Computed values

CdZnS2, film, in (110) orientation,, about 10 Å thick ({21-30} on the underlying hexagonal axes), with Te for the outermost S
functional: HSE06
calculated Eg^dir: 2.282 eV

Cu2CdGeSSe3 in Cm
functional: HSE06
calculated Eg^dir: 1.072 eV

Ca2SiS4 in Fddd
functional: HSE06
calculated Eg^dir: 3.885 eV

KLaS2 in R-3m, (11-20) surface plane, 6.4 Å film
functional: GGA-PBEsol
calculated Eg^dir: 1.942 eV

Na3LiWO5 in P-1, (100) surface plane, 10.4 Å film
functional: r²SCAN+D3(BJ)
calculated Eg^dir: 2.966 eV

Sb2Te3 in Fdd2, (110) surface plane, 9.5 Å film
functional: HSE12
calculated Eg^dir: 1.306 eV

Mg3MoN4 in C2/m
functional: r²SCAN+D3(BJ)
calculated Eg^dir: 2.425 eV

AuSnSbTe3 in P21/m
functional: HISS
calculated Eg^dir: 1.140 eV

TlHgCl3 in Pnma, (100) surface, 9.1 Å film
functional: r²SCAN
calculated Eg^dir: 3.188 eV
observed: bulk TlHgCl3 (Pnma): band gap 2.74 eV (single crystal, 292 K, optical absorption edge)

AgCd2GaS4 in I-42m, (100) surface plane, 11.5 Å film
functional: HSE12
calculated Eg^dir: 2.628 eV
observed: bulk AgCd2GaS4 (orthorhombic, Pmn21): optical gap 2.15 eV (300 K)

ScInS2 in P63/mmc, (11-20) surface plane, 9.2 Å film
functional: HSE06
calculated Eg^dir: 1.894 eV

WTe2 in P-6m2, atomically thin sheet, 3 layers
functional: r²SCAN+rVV10
calculated Eg^dir: 1.107 eV

Cs2NiH4 in I4/mmm, (100) surface plane, 9.1 Å film
functional: HSE06
calculated Eg^dir: 2.665 eV

Ga2Se3 in C2/m
functional: HSE06+D3(BJ)
calculated Eg^dir: 2.046 eV
orientationally averaged effective hole mass (harmonic average): 0.554 m₀
observed: Ga2Se3 (α, sphalerite, F-43m): smallest direct gap 2.1 eV

BeZn3SeTe3 in Cm
functional: HSE06
calculated Eg^dir: 1.976 eV
orientationally averaged effective hole mass (harmonic average): 0.370 m₀

Bi2STeI2 in Pm, atomically thin sheet, 2 layers
functional: r²SCAN+D3(BJ)
calculated Eg^dir: 1.680 eV

BeGeN2 in Pna21, (100) surface plane, 12.9 Å film
functional: HSE06
calculated Eg^dir: 2.761 eV
observed: bulk BeGeN2 (Pmc21): band gap 4.9 eV (powder, diffuse reflectance)

SrCuSb in P63/mmc, (11-20) surface plane, 8.9 Å film
functional: r²SCAN
calculated Eg^dir: 1.053 eV

Ca2SnO4 in Pbam, (100) surface plane, 14.3 Å film
functional: HSE06
calculated Eg^dir: 3.125 eV
observed: bulk Ca2SnO4 (Pbam): band gap 5.05 eV

CsLi2BiBr6 in R-3, (11-20) surface plane, 10.4 Å film
functional: HSE06
calculated Eg^dir: 3.845 eV

Mg2ZnO3 in Cmmm
functional: HSE06
calculated Eg^dir: 5.144 eV

Al2MoO6 in P42/mnm, (100) surface plane, 9.0 Å film
functional: HSE06
calculated Eg^dir: 1.972 eV

In2SiS3 in P-1, atomically thin sheet, 3 layers
functional: HSE06
calculated Eg^dir: 2.470 eV
orientationally averaged effective hole mass (harmonic average): 2.106 m₀

ZnIn2GeN4 in I-42m
functional: HISS
calculated Eg^dir: 2.280 eV